DFT results

PBE gives KNaSi7 (No. 156) a V/N of 20.2 Å^3/atom.
PBEsol+U gives zincblende MgO a Poisson's ratio νH in the Hill approximation of 0.331, a longitudinal sound velocity vl (polycrystalline) of 8.032 km s⁻¹, a shear sound speed (polycrystalline) of 4.038 km s⁻¹ and a ΘD (elastic) of 589.5 K. Experiment gives MgO (Fm-3m) a Debye temperature of 946 K (calorimetric, low-temperature limit). Experiment gives MgO (rock salt, Fm-3m) a Poisson's ratio of 0.18 (293 K), a longitudinal speed of sound of 9.696 km/s (293 K, Hill average of single-crystal constants, resonance) and a transverse speed of sound of 6.049 km/s (300 K, Hill average of single-crystal elastic constants, ultrasonic pulse).
PET-MAD-S 1.6 (machine-learned potential) gives NbMo2 (Fmmm) a B0 of 160 GPa.
MACE-MPA-0+D3(BJ) (machine-learned potential) gives WZ AsGa a V/N of 22.9 Å^3/atom. In experiments on AsGa (F-43m), the volume is 22.59 Å³/atom (diffraction).
LDA gives a sheet of BiSbSe3 (+2.4% biaxial strain in its plane) an E_strained − E_unstrained of 9.261 meV per atom and a mean normal membrane stress (tension positive) of 2.052 N/m.
PBEsol predicts that YbSnWO6 (P4mm) has a unit-cell parameter a of 3.862 Å, a c-axis length of 8.019 Å, a D_calc of 7.935 g/cm3 and an average distance from each atom to its closest neighbor of 1.979 Å.
r²SCAN predicts that NbNH (Pmn21) has a D_calc of 6.372 g/cm3, an average distance from each atom to its closest neighbor of 1.984 Å, a unit-cell parameter a of 3.239 Å, a b-axis lattice constant of 3.640 Å, a c-axis length of 4.771 Å and an average of the 2 shortest interatomic distances from the H site of 1.950 Å.
CHGNet 0.3.0 (machine-learned potential) gives chalcopyrite As2CdSi a V/N of 24.8 Å^3/atom.
MACE-MPA-0 (machine-learned potential) predicts that WSn2 (P6222) (remark: without LO-TO splitting) has a highest-frequency Γ mode without LO–TO splitting of 154 cm-1.
SevenNet-0 (machine-learned potential) predicts that HfNiSi (F-43m) (+3% biaxial strain in the (001) plane, other dimensions held) has an E_strained − E_unstrained of 29.09 meV per atom and an average in-plane stress (tensile positive) of 8.917 GPa.
rev-vdW-DF2 predicts that 1T-HfSe2 (P-3m1) has a wavenumber of the lowest-lying optical phonon at the Brillouin zone centre (negative if imaginary) of 94.66 cm-1.
PBEsol gives Ge2PdTi (No. 31) ([001], [100] shear strain component = +3.38%) an average DOS within approximately ±0.2 eV of the Fermi level of 0.353 states/eV per atom, an E_strained − E_unstrained of 1.068 meV per atom and a tangential stress of 0.632 GPa.